Computed values

DFT (PBEsol) run on Hf2Ca3Se7 (I4/mmm, tetragonal) finished: DOS near EF (about ±0.4 eV) = 0.143 states/eV per atom
rev-vdW-DF2 run on Pt2TaSe4Te2 (Cm, monoclinic) (remark: doubtful: the average over energy may be far from the value at the Fermi level itself, and can even change the other way) finished: DOS near EF (about ±0.2 eV) = 0.458 states/eV per atom
DFT (PBEsol) run on In2Mn6N (P4/mmm, tetragonal) finished: volume per atom = 12.3 Å³ per atom
EAM (force field) run on AlPt6Zr (P4/mmm, tetragonal) finished: elastic tensor component C44 = 35.81 GPa, Voigt-Reuss-Hill Poisson ratio ν_VRH = 0.425, speed of sound (longitudinal, polycrystalline) = 3.685 km s⁻¹, transverse elastic wave velocity in the polycrystal = 1.327 km s⁻¹, elastic Debye temperature θD = 177.7 K
r2SCAN meta-GGA run on AlIrLu (P-62m, hexagonal) finished: lowest optical phonon frequency at Γ (imaginary shown as negative) = 76.93 cm-1
DFT (PBEsol) run on SnTl2Cl6 (Fm-3m, cubic) finished: volume per atom = 26.7 Å³ per atom; vs experiment: volume 27.53 Å³/atom (diffraction)
r2SCAN meta-GGA run on In4GeS3 (I4/mmm, tetragonal), at 2 GPa finished: a-axis lattice constant = 5.570 Å, lattice constant c = 11.10 Å, D_calc = 6.056 g/cm3, nearest-neighbor distance averaged over all atoms = 2.767 Å, minimum first-shell distance around S = 2.775 Å, d_max from S to its first coordination shell = 2.801 Å
DFT (PBEsol) run on LiBaAgHfS4 (P-42c) finished: formation energy from the elements = -1.38 eV/atom